Calculated properties

1. HfW2N4 (Pbcn), (100) surface plane: DFT-r2SCAN E_surf 2.6 J/m^2
2. KSbO2 (C2/c): r2SCAN+rVV10 calculated E_gap 2.2 eV
3. Cu2ScInO4 (P-3m1): the study of doping limits (r2SCAN, against HSE06's band edges) Fermi-level limit for hole doping, measured upward from the top of the valence band -0.30 eV, n-type dopability limit below the conduction-band minimum (CBM) 0.44 eV
4. Ti5WPt7Ge5Sb2 (P1): DFT-r2SCAN density 10.50 g/cm3, formation energy ΔE_cp relative to the most competing phases 105 meV per atom, E_coh 5.52 eV atom⁻¹
5. IrCuBe2 (Fm-3m): DFT-r2SCAN heat of formation -0.4 eV atom⁻¹
6. NiMnF8 (P2/c): DFT-HSE06 calculated direct band gap 3.07 eV
7. CuZnScO3 (R3m): DFT-HSE06 calculated E_gap 2.9 eV
8. Mn2ScTaO6 (R3): r2SCAN+U K_0 180 GPa
9. GaZr4Sn3Te4 (P-42m): DFT-r2SCAN volume 24 Å³/atom
10. CaFeTiSb2(PO4)6 (R3): r2SCAN+U density 3.55 g/cm3, formation energy ΔE_cp relative to the most competing phases 24 meV per atom
11. K12PbTi11S30 (P1): r2SCANh heat of formation -1.5 eV atom⁻¹
12. Lu4Hf3Se12 (C2/m): r2SCAN+D4 rigidity modulus 21 GPa, Young's modulus E 52 GPa
13. CeCdF6 (R-3): DD-r2SCANH with spin-orbit coupling smallest vertical gap relative to the band gap E_g, both from DD-r2SCANH 0.00 eV
14. Hf3SnB8O20 (P1): DFT-r2SCAN net magnetic moment μ 0.0 μ_B/atom
15. CuCd2Zn4AlS8 (P-42m): DFT-r2SCAN density 4.20 g/cm3, formation energy ΔE_cp relative to the most competing phases 17 meV per atom
16. TiTaAuB (Cmcm): DFT-r2SCAN heat of formation -0.6 eV atom⁻¹
17. Rh3GaAs2 (Pnma), (031) surface plane: DFT-r2SCAN (remark: on (031), next to Rh) kinetic barrier to dissociative adsorption of CH4 gas with the r2SCAN meta-GGA 1.17 eV, ΔE‡_diss(CH4*, r²SCAN) 1.25 eV, r2SCAN transition-state energy for CH4 dissociation 1.17 eV
18. Ni13Si3 (Im-3m): DFT-r2SCAN current spin polarization (I_maj − I_min)/(I_maj + I_min) 33 %, minimum plasma energy ħω_p over all directions 3.34 eV, highest Drude plasma frequency along any direction 3.34 eV, bulk resistivity times mean free path, ρ_0λ 12.6 10⁻¹⁶ Ω m², best-axis ρλ product 12.6 10⁻¹⁶ Ω m², resistivity × electron MFP, worst axis 12.6 10⁻¹⁶ Ω m²
19. Zr15MoO6N18 (R3): DFT-r2SCAN heat of formation -2.1 eV atom⁻¹
20. CsLa27As26 (Pm-3m), (111) surface plane: r2SCAN+rVV10 (remark: perhaps lowered by a distortion) E_surf 0.8 J/m^2
21. ordered Cd0.25Zn0.75S (Pmn2_1): DFT-HSE06 calculated direct band gap 3.06 eV [experimental value: Cd0.25Zn0.75S (alloy, P63mc): band gap = 3.2 eV (film, optical absorption)]
22. Rb2CoWTe2O12 (C2/m): r2SCAN+U rigidity modulus 91 GPa, Young's modulus E 220 GPa
23. barium oxide (BaO) (P6_3/mmc): DFT-r2SCAN rigidity modulus 22 GPa, Young's modulus E 59 GPa [experimental value: BaO (rock salt, Fm-3m): shear modulus = 36.7 GPa (280 K, adiabatic, Hill average of single-crystal constants, ultrasonic pulse)]
24. Sc3Mo8N16 (P2/m): DFT-r2SCAN rigidity modulus 164 GPa, Young's modulus E 407 GPa